DFT results

When the (10-10) surface of SrZnO2 (space group P3121) (11.4 Å film) is calculated with HISS, the computed direct band gap is 4.215 eV. As measured, SrZnO2 (Pnma) has a band gap of 3.95 eV (nanostructure, optical absorption edge).

When Ce substituting for Nb in beta-diniobium carbide (1 in 18) is calculated with M06-SX, the DOS near EF (about ±0.4 eV) is 0.328 states/eV per atom.

We ran r²SCAN+SOC on the neutral Au self-interstitial in orthorhombic AuSbTe2 (space group Cmmm) (32-atom cell) and found that its DOS near EF (about ±0.4 eV) is 0.440 states/eV per atom.

When the (0001) surface of CdSb2 (space group P-3m1) (5.5 Å film) is calculated with r²SCAN, the surface energy γ is 0.84 J m-2.

We ran PBEsol+D3(BJ) on a (010) slab of monoclinic ordered Hg0.6Zn0.4Se0.4Te0.6 (space group Cm) (8.7 Å film) and found that its electron affinity (EA) is 4.05 eV.

When tetragonal Ti2ZnSb3 (titanium zinc antimonide) (space group P-4m2) is calculated with HISS, the DOS near EF (about ±0.4 eV) is 0.460 states/eV per atom.

When cubic Sr3AlO (strontium aluminum oxide) (space group Pm-3m) is calculated with OFR2, the atomic volume is 27.1 A^3/atom.

We ran rVV10 on trigonal NaLiReI6 (sodium lithium rhenium iodide) (space group P312) (remark: not the ground state; doubtful) and found that its harmonic mean of the directional hole effective masses is 1.225 mₑ.

When rhombohedral cesium hexafluorobromate (CsBrF6) (space group R-3m) is calculated with r²SCAN, the atomic volume is 18.4 A^3/atom. In experiments on CsBrF6 (R-3), the volume is 17.48 Å³/atom (diffraction).

We ran PBEsol on orthorhombic Ti3GaO (titanium gallium oxide) (space group Cmcm) and found that its formation enthalpy is -1.44 eV per atom.

When a neutral missing Ge atom (site 2 of 9) in triclinic Sn3Ge9Si2 (space group P1) (28-atom cell, from the pure elements) is calculated with TPSS (remark: doubtful: it includes the strain energy of another functional's geometry), the formation energy is 1.44 eV.

We ran PBEsol on a neutral interstitial H atom in tetragonal ordered Hf0.5Ti0.5Al (space group P4/mmm) (32-atom cell) and found that its DOS near EF (about ±0.4 eV) is 0.757 states/eV per atom.

We ran PBEsol on a (110) slab of orthorhombic La2CoPtGe4 (lanthanum cobalt platinum germanide) (space group Amm2) (6.1 Å film) and found that its mean nearest-neighbour distance is 2.515 angstrom, its height difference between the highest and lowest nuclei in the film is 5.162 angstrom and its separation of the closest pair of atoms is 2.250 angstrom.

When a (110) slab of tetragonal Cr-Rh compound CrRh (space group P4/mmm) (5.5 Å film) is calculated with r²SCAN+rVV10, the computed electronic band gap is 0.00 eV.

We ran r²SCAN on the (100) surface of SrLaNiO4 (space group I4mm) (9.5 Å film) (remark: doubtful) and found that its degree of spin polarisation around EF is 9.18 %.

When Sb substituting for Se (site 2 of 2) in monoclinic Se2S (space group P21) (1 in 24) is calculated with PBE0, the computed width of the largest electronic gap close to EF is 1.862 eV, the computed gap between the highest occupied and lowest unoccupied levels is 1.862 eV, the total spin magnetic moment of the cell is 1 μB and the maximum local spin moment is 0.310 μB.

We ran r²SCAN on Bi substituting for Si in LiGaSi2O6 clinopyroxene (space group C2/c) (1 in 8) and found that its substitution energy is 8.17 eV.

When monoclinic Co-Ni-Cu compound CoNiCu4 (space group Cm) is calculated with MACE-MPA-0 (machine-learned potential), the formation enthalpy is 0.09 eV per atom.

When a (110) slab of cubic Mn-Pt-Cu-Al compound MnPtCuAl (space group F-43m) (8.5 Å film) is calculated with r²SCAN, the surface energy γ is 1.49 J m-2.

When Bi substituting for Pt in trigonal Pt-Al compound Pt2Al3 (space group P-3m1) (1 in 12) is calculated with AM05 (remark: doubtful: it includes the strain energy of another functional's geometry), the substitution energy is 5.19 eV.

We ran HISS on Cd substituting for Zn in tetragonal Y-Zn compound Y3Zn (space group P4/mmm) (1 in 8) and found that its DOS near EF (about ±0.4 eV) is 0.924 states/eV per atom.

We ran MACE-MPA-0 (machine-learned potential) on Cd substituting for Mn in tetragonal V-Cr-Mn compound VCr2Mn (space group I4/mmm) (1 in 8) and found that its substitution energy is 2.91 eV.

We ran r²SCAN+SOC on Ca substituting for Sr in BaSrPtZn (space group R3m) (1 in 7) (remark: doubtful: it includes the strain energy of another functional's geometry) and found that its substitution energy is 0.03 eV.

We ran LDA on L12 NbRu3 (space group Pm-3m) and found that its DOS near EF (about ±0.2 eV) is 1.095 states/eV per atom and its ⟨vF⟩ is 4.883 10⁵ m/s.